| crystal | symmetry | system | functional | remark | result | lab value |
|---|---|---|---|---|---|---|
| CuInNF | P3m1 | - | HSEsol | doubtful: the step to a band edge, which was taken from another method's bands, may not hold here | calculated lowest direct bandgap 1.263 eV | - |
| Ba2PCl | R-3m | +0.8% [11-20] uniaxial strain | PBEsol | without LO-TO splitting | top zone-centre optical mode 220 cm⁻¹ | - |
| Ga3AlN4 | Pm | under biaxial strain of -3% in the (001) plane | GFN1-xTB (tight binding) | - | volume 12.3 Å³/atom | - |
| B2 CoFe | Pm-3m | - | PBE | - | near-Fermi-level density of states (DOS, window half-width ≈ 0.2 eV) 0.680 states/eV per atom; Fermi-surface average of vF 4.016 10⁵ m/s; spin polarization around the Fermi energy -55.79 %; highest spin moment of any atom 2.770 μB | ordered moment 2.9 μB (for Fe) |
| Ga2AlP3 | C222 | - | PBE | - | volume 20.9 Å³/atom | - |
| rock-salt LaTe | - | - | PBE | - | volume 34.1 Å³/atom | volume 33.32 Å³/atom (diffraction) |
| CoNi3Si4 | R3 | -1% [0001] uniaxial strain | LDA | - | near-Fermi-level density of states (DOS, window half-width ≈ 0.2 eV) 0.260 states/eV per atom; elastic strain energy 0.752 meV/atom; uniaxial normal stress (compression negative) -2.430 GPa | - |
| Ge2SeTe | Cm | under biaxial strain of +1% in the (010) plane | GLLB-SC | - | hole eff. mass (directional harmonic avg.) 0.276 m0 | - |
| wurtzite AlP | - | +3% [11-20] uniaxial strain | GFN1-xTB (tight binding) | - | volume 21.8 Å³/atom | - |
| In2GaAlSb4 | P-4m2 | under biaxial strain of +1.2% in the (001) plane | mBJ | - | calculated band gap 0.72 eV | - |
| Ba2OsAlO6 | Fm-3m | - | MACE-MPA-0 (machine-learned potential) | not the ground state | lowest zone-centre optic mode frequency (negative when imaginary) 128.7 cm⁻¹ | - |
| PtNi3SiGe3 | Pm | -3% (001) biaxial strain, out-of-plane dimension fixed | PBE | - | near-Fermi-level density of states (DOS, window half-width ≈ 0.2 eV) 0.295 states/eV per atom; elastic strain energy 29.13 meV/atom; avg. in-plane stress (+ = tension) -11.77 GPa | - |